DFT results

| Crystal | Symmetry | System | Method | Cell volume per atom [Å3/atom] | measured |
|---|---|---|---|---|---|
| NaBiSe2 | R-3m | - | r2SCAN | 27 | - |
| Fe5CoB6 | Amm2 | +2.4% biaxial strain in the (100) plane | PET-OMat-S (machine-learned potential) | 8 | - |
| RuCo2NiSi8 | P2/m | -0.5% biaxial strain in the (001) plane | PET-OMat-S (machine-learned potential) | 14 | - |
| BaTaO3 | Pm-3m | - | SevenNet-0 (machine-learned potential) | 14 | - |
| CuZnH3 | Pm-3m | - | PBEsol | 8 | - |
| AgPbN | P6_3mc | - | PBE | 18 | - |
| ZrSe2 | P6_3/mmc | - | rVV10 | 26 | - |
| simple cubic Sn | - | - | r2SCAN | 29 | Sn (I41/amd): volume = 27.05 Å³/atom (diffraction) |
| Mn2NiAuSb2 | R3m | at 8 GPa | PBEsol | 18 | - |
| TaTi3Si4 | Pmmm | - | MACE-MPA-0 (machine-learned potential) | 15 | - |
| Cu | Fm-3m | at 12 GPa | optB88-vdW | 11 | Cu (Fm-3m) at ambient pressure: volume = 11.81 Å³/atom (diffraction) |
| AgAuCd2Sb2 | R3m | - | PBE | 25 | - |
| Ga2Al2N3As | Pm | -2% uniaxial strain along [100] | PBEsol | 13 | - |
| HfZrO4 | P4/nbm | - | PET-OMAD-S (machine-learned potential) | 11 | - |
| NbWMo2Se8 | Imm2 | -0.75% biaxial strain in the (010) plane | PBE+D3(BJ) | 20 | - |
| Ni3Al5 | P4/mmm | - | PET-MAD-S 1.6 (machine-learned potential) | 13 | - |
| chalcopyrite CuAlS2 | - | +2% uniaxial strain along [001] | PET-OMat-S+D3(BJ) (machine-learned potential) | 18 | unstrained CuAlS2 (I-42d): volume = 18.38 Å³/atom (diffraction) |
| ZrNbNO3 | P2_1 | - | PBEsol | 11 | - |
| Ta2W2S5Se3 | Cm | +4.5% biaxial strain in the (100) plane | PBE+D3(BJ) | 21 | - |
| Zr2SnPtS8 | C2/m | - | GFN1-xTB (tight binding) | 20 | - |
| Y3PbC | Pm-3m | - | PET-MAD-S 1.6 (machine-learned potential) | 24 | - |
| Ta2NbWRu4 | P4mm | - | PBEsol | 15 | - |
| Pt7NiGe3Si5 | Pm | -1.2% biaxial strain in the (001) plane | PBEsol | 15 | - |
| LaAuCdCu | F-43m | - | SevenNet-l3i5 (machine-learned potential) | 22 | - |